Computed values

Compound; Space group; Case; Functional; Remark; Result; experiment
Ta₇Pd₆; R-3m; -; v2-sregTM; -; DOS within ~0.4 eV of E_F 0.872 states/eV per atom; -
Li₂SrSe₂; P-3m1; -; DFT (PBEsol); without LO-TO splitting; highest phonon wavenumber at q = 0 (without LO–TO splitting) 352 cm-1; -
Pr₂Ti₂O₅S₂; I4/mmm; -; r2SCAN meta-GGA; -; net spin moment 0.4 Bohr magnetons per atom; -
MnPt4CoNi3; Imm2; -; MACE-MPA-0 (machine-learned potential); -; cell volume per atom 14 Å^3/atom; -
V₇Rh; Im-3m; -; BEEF-vdW; -; theoretical band gap 0.0 eV; -
Co₃Al₄; I4/mmm; +1.5% (001) biaxial strain, out-of-plane dimension fixed; DFT (PBEsol); -; net spin moment 0.4 Bohr magnetons per atom; -
GeSbTe₃; R3m; +1.5% (0001) biaxial strain; rev-vdW-DF2; -; "DOS within ~0.2 eV of E_F 0.656 states/eV per atom; average in-plane normal stress (+ tensile, − compressive) 0.764 GPa"; -
CrCuAl; I4mm; -; DFT (PBEsol); "not the ground state; doubtful"; softest optical mode frequency at q = 0 (negative if unstable) 167.5 cm-1; -
CuFeO2; P63/mmc; spins up-up-down-down; r2SCAN meta-GGA; doubtful: it relaxed to a cell whose proportions differ from the given one's by over 8%; "largest local magnetic moment (spin contribution) 4.064 Bohr magnetons; relative energy ΔE (FM start = 0) -6.566 meV per Fe atom"; CuFeO2 (R-3m): ordered moment 4.4 μB (for Fe, by neutron diffraction)
NbRu₂Ni₃Al₄; P4mm; -; DFT (PBEsol); -; cell volume per atom 13 Å^3/atom; -
rock-salt CaS; -; -; MACE-MPA-0 (machine-learned potential); -; cell volume per atom 23 Å^3/atom; volume 23.03 Å³/atom (diffraction)
Pb₃Sb₂O₈; C2/m; -; rev-vdW-DF2; -; electron band mass 0.38 m₀; -
ordered Mg₀.₂Cd₀.₈S₀.₂Te₀.₈; I-4m2; -; DFT (PBEsol); -; bulk modulus 43 GPa; -
FePt₆Cu; P4/mmm; -; DFT (PBEsol); -; "stiffness matrix element C11 348.3 GPa; stiffness matrix element C12 207.1 GPa; stiffness matrix element C13 219.5 GPa; stiffness matrix element C33 345.3 GPa; stiffness matrix element C44 123.3 GPa; Poisson's ratio (Hill) 0.338"; -
In2AlP2As; I4/mmm; -; DFT (PBEsol); -; "stiffness matrix element C33 161.1 GPa; stiffness matrix element C44 18.78 GPa; Poisson's ratio (Hill) 0.332; polycrystalline P-wave velocity 4.817 km/s; shear sound speed (polycrystalline) 2.414 km/s; θ_D from the mean sound velocity 298.9 K"; -
HfSnS2Se2; C2/m; -; rVV10; -; "DOS within ~0.2 eV of E_F 0.215 states/eV per atom; modulus of rigidity (Hill average) 16.81 GPa; modulus of elasticity (Hill average) 43.42 GPa; Poisson's ratio (Hill) 0.291"; -
SrEu₄Mg; P4/mmm; -; MACE-MPA-0 (machine-learned potential); -; bulk modulus 15 GPa; -
LaNi₇O₁₂; Im-3; at 6 gigapascals; r2SCAN meta-GGA; -; net spin moment 0.3 Bohr magnetons per atom; -
ordered BaIn₁.₅Ga₀.₅O₄; P3; -; MACE-MPA-0+D3(BJ) (machine-learned potential); -; cell volume per atom 19 Å^3/atom; -
IrCr₂SbO₈; Cmmm; uniaxial [001] strain of +0.75%; r2SCAN meta-GGA; doubtful; theoretical band gap 0.0 eV; -
C₁₀H₁₂N₂; P2₁/c; at 1.5 gigapascals; r²SCAN+D3(BJ); -; cell volume per atom 8 Å^3/atom; C10H12N2 (P21/c) at ambient pressure: volume 9.28 Å³/atom (298 K, diffraction)
C2N2S; Pbca; +2% biaxial strain in the (100) plane; rVV10; -; electron band mass 1.74 m₀; -
MnPd₂Al₄; R-3m; ↑↓↑↓ spin stacking of (0001) planes; HISS; -; "DOS within ~0.4 eV of E_F 0.200 states/eV per atom; largest local magnetic moment (spin contribution) 4.085 Bohr magnetons"; -
YCoZn₄; F-43m; at 7.5 gigapascals; HSE06 hybrid DFT; doubtful: the gap is so narrow that the bands may be crossed or inverted; theoretical smallest valence-to-conduction band gap at the same k-point 0.576 eV; -
Si₆H₂₂N₂O₆P₂; P2₁/c; -; GW (G₀W₀@r²SCAN); -; theoretical band gap 6.5 eV; -
Nb3Ag; P4/nmm; -; HSE06 hybrid DFT; -; theoretical band gap 0.0 eV; Nb3Ag (phase not stated): band gap 0 eV (a metal, no gap)
MoF₅; C2/m; -; HSEsol; -; largest local magnetic moment (spin contribution) 0.848 Bohr magnetons; -
ZrMnIr; Imma; -; MVS; -; "DOS within ~0.2 eV of E_F 0.838 states/eV per atom; largest local magnetic moment (spin contribution) 3.216 Bohr magnetons"; -
Ta2Sn3S3Se7; P3m1; -; PET-OMat-S (machine-learned potential); doubtful: it includes the strain energy of another functional's geometry; heat of formation -0.5 eV/atom; -
Pt₂Cu₃Au₃; P2/m; -; DFT-LDA; -; DOS within ~0.2 eV of E_F 0.403 states/eV per atom; -
h-ZrRuP; P-62m; -; AM05; -; DOS within ~0.2 eV of E_F 0.629 states/eV per atom; -
C18H24N2O4; P-1; -; HSE06+D3; -; "b 6.829 Å; c lattice constant 12.10 Å; mass density 1.332 g/cm3; ⟨d_NN⟩ 1.126 Å; minimum first-shell coordination distance d_min of O 1.014 Å; maximum first-shell bond length around oxygen 1.276 Å"; a = 5.226, b = 6.893, c = 12.162 Å (single crystal, 93 K, single-crystal X-ray diffraction, on the paper's own axes)